{"compound": "Sn3Sb2Te6", "space_group": "C2/m", "method": "PET-OMAD-S (machine-learned potential)", "formation energy per atom [eV/atom]": -0.16}
{"compound": "NiMo intermetallic", "space_group": "P4/mmm", "method": "PBE", "crystal density [g/cm3]": 9.738, "average nearest-neighbor distance [Å]": 2.634, "length of lattice vector a [Å]": 2.634, "length of lattice vector c [Å]": 3.800, "average distance from the Ni site to its 8 nearest neighbors [Å]": 2.648}
{"compound": "Li2CuSb (lithium copper antimonide)", "space_group": "F-43m", "system": "+2% biaxial strain parallel to (001), zero out-of-plane strain", "method": "HSE06", "calculated direct gap E_g,dir [eV]": 1.792}
{"compound": "ordered Ga0.5Al0.5N", "space_group": "P3m1", "system": "-0.75% uniaxial strain parallel to [0001]", "method": "HSE06@PBE", "calculated VBM–CBM gap [eV]": 3.90}
{"compound": "In3GaSe2S2", "space_group": "P3m1", "system": "biaxially strained by +1.5% in the (0001) plane", "method": "PBE+D3(BJ)", "length of lattice vector a [Å]": 3.932, "length of lattice vector c [Å]": 16.12, "crystal density [g/cm3]": 4.893, "average nearest-neighbor distance [Å]": 2.566, "shortest bond length from Ga to its first coordination sphere [Å]": 2.458, "distance from gallium to the furthest atom in its first coordination sphere [Å]": 2.621}
{"compound": "zinc-blende CdO", "method": "MACE-MPA-0 (machine-learned potential)", "G_H [GPa]": 17.81, "VRH Young's modulus [GPa]": 50.09, "energy relative to the rock-salt phase [meV per atom]": 21.76, "VRH Poisson's ratio": 0.406, "longitudinal sound velocity v_l (polycrystalline) [km s⁻¹]": 4.254, "v_t (polycrystal) [km s⁻¹]": 1.689}
{"compound": "hexagonal H2CdO2", "method": "PBE+D3(BJ)", "atomic volume [Å³ per atom]": 10.0, "measured": "H2CdO2 (Cm): volume = 9.85 Å³/atom (diffraction)"}
{"compound": "TiMoN2 (titanium molybdenum nitride)", "space_group": "P-6m2", "system": "at 4 GPa", "method": "HSE06", "calculated VBM–CBM gap [eV]": 0.00}
{"compound": "Lu3ScV4O16 (lutetium scandium vanadium oxide)", "space_group": "C222", "method": "r²SCAN", "highest spin magnetic moment among all atomic sites [μB]": 0.000}
{"compound": "LiHTa2O6", "space_group": "R3", "method": "PBE", "remark": "without LO-TO splitting", "ω_max(Γ) [cm⁻¹]": 1233}
{"compound": "MoPt2Ni2Si4 (molybdenum platinum nickel silicide)", "space_group": "P3m1", "system": "constrained to the CoPt2Ni2Si4 lattice", "method": "PBE", "average nearest-neighbor distance [Å]": 2.350, "average distance from the Mo site to its 8 nearest neighbors [Å]": 2.522}
{"compound": "α-Sn", "space_group": "Fd-3m", "method": "PBE", "density of states within about 0.2 eV of the Fermi energy [states/eV per atom]": 0.058}
{"compound": "MoN (molybdenum nitride)", "space_group": "P6_3/mmc", "method": "r²SCAN", "density of states within about 0.2 eV of the Fermi energy [states/eV per atom]": 0.347}
{"compound": "cubic CaVO3", "space_group": "Pm-3m", "system": "at 6 GPa", "method": "PBE", "density of states within about 0.2 eV of the Fermi energy [states/eV per atom]": 0.309, "spin polarization near the Fermi level [%]": 14.27}
{"compound": "ordered BeSe0.75S0.25", "space_group": "P-43m", "method": "PBE", "frequency of the lowest Γ-point optical mode (negative values denote imaginary frequencies) [cm⁻¹]": 143.0, "one-third of the trace of the high-frequency dielectric tensor": 5.835}
{"compound": "Pb3GeO4", "space_group": "Cm", "system": "at 3 GPa", "method": "GLLB-SC", "CBM effective mass [m0]": 0.32}